First-principles data

PBE0@PBE predicts that the (110) AlGaN2 surface (space group P4/mmm, #123) (t_film = 6.2 Å) has an ionization energy of 5.40 eV.
WC predicts that an atomically thin sheet of HfO3TeZr (remark: doubtful) has an ionization energy of 5.20 eV.
PBE gives the (11-20) Al2AsP surface (space group P3m1, #156) (t_film = 6.0 Å) an ionization energy of 5.56 eV.
PBE+D3(BJ) gives an atomically thin sheet of FeOCl-type INZr (layer number N = 1) an ionization energy of 5.85 eV.
PBE+D3(BJ) gives an atomically thin sheet of beta-GaSe (space group P6_3/mmc, #194) (3 monolayers) an ionization energy of 5.30 eV. As measured, GaSe (P-6m2) has an ionisation energy of 5.4 eV (ultraviolet photoemission in ultrahigh vacuum).
HSE06@PBE gives an atomically thin sheet of beta-InSe (space group P6_3/mmc, #194) (layer number N = 1) an ionization energy of 6.45 eV.
r2SCAN+D3(BJ) gives an atomically thin sheet of Sb2Te3 (space group R-3m, #166) (layer number N = 1) an ionization energy of 5.02 eV.
PBE+D3(BJ) gives the (11-20) AlGaO3 surface (space group R3c, #161) (t_film = 4.9 Å) an ionization energy of 6.90 eV.
rSCAN predicts that the (010) surface of BeCd4Se2Te3 (space group Cm) (8.7 Å film) has an ionization energy of 5.83 eV.
PBE predicts that the (010) Ge2SbScTe5 surface (space group Cm, #8) (t_film = 8.9 Å) has an ionization energy of 4.60 eV.
HSE03 gives an atomically thin sheet of S3Zr an ionization energy of 6.41 eV.
optB88-vdW gives the (110) zinc-blende AsGa surface (space group F-43m, #216) (t_film = 16.3 Å) an ionization energy of 5.02 eV. Experimentally, it has an ionisation energy of 5.47 eV (single crystal, (110) face, cleaved surface, photoelectric yield spectra).
HSE06@PBE gives an atomically thin sheet of MoS2Se2W (space group Cm, #8) (layer number N = 1) an ionization energy of 5.65 eV.
PBE+D3(BJ) predicts that an atomically thin sheet of Janus PtSSe (space group P3m1, #156) (2 monolayers) (remark: doubtful) has an ionization energy of 5.67 eV.
PBE gives the (010) AlAs5Ga4 surface (space group Cm, #8) (t_film = 4.1 Å) an ionization energy of 5.33 eV.
r2SCAN+D4 predicts that an atomically thin sheet of Sb2SeTe2 (space group R-3m, #166) (3 monolayers) (remark: doubtful) has an ionization energy of 4.60 eV.